[PBE+SOC] GeSi5 (Imm2), at 4 GPa: calculated smallest direct gap = 0.950 eV
[HSE06@PBE] tetragonal SrCaZr2O6 (I-42m), +2% uniaxial strain along [001]: calculated smallest direct gap = 5.665 eV
[DFT-PBEsol] Al3GaP4 (P-43m), +1.5% uniaxial strain along [001], other dimensions held: calculated smallest direct gap = 1.468 eV
[r²SCAN+D3(BJ)-ATM] orthorhombic InOH (Fddd): calculated smallest direct gap = 2.903 eV
[RPBE] trigonal Ga2AlN3 (P3m1): calculated smallest direct gap = 2.390 eV [experimental value: Ga2AlN3 (alloy, P63mc): band gap 4.09 eV (film, photoluminescence peak)]
[hybrid DFT (HSE06)] tetragonal Pb2OS (P-4m2): calculated smallest direct gap = 1.135 eV
[HSE06@PBE] orthorhombic Ba2SiO4 (Pnma), at 4 GPa: calculated smallest direct gap = 6.745 eV
[r²SCAN+D3(BJ)] tetragonal GaN5O14 (I-4): calculated smallest direct gap = 2.059 eV